DFT results

YCrO4 (space group I41/amd) was studied in r²SCAN+rVV10, where its cohesive energy equals 6.12 eV atom⁻¹.
Within rVV10, AuCl<sub>3</sub> (gold(III) chloride) (space group P2<sub>1</sub>/c, no. 14) is found to have a calculated minimum direct energy gap of 0.99 eV.
K<sub>3</sub>SbS<sub>4</sub> (potassium thioantimonate) (space group Cmc2<sub>1</sub>, no. 36) was studied in PBE0 (remark: the highest polar mode's), where its ω<sub>TO</sub>(Γ) equals 387 cm^-1.
Within PBEsol, KEuGeS4 (space group P21) is found to have an average volume per atom of 25 Å3/atom. When KEuGeS4 (P21) is measured, the volume is 25.33 Å³/atom (167 K, diffraction).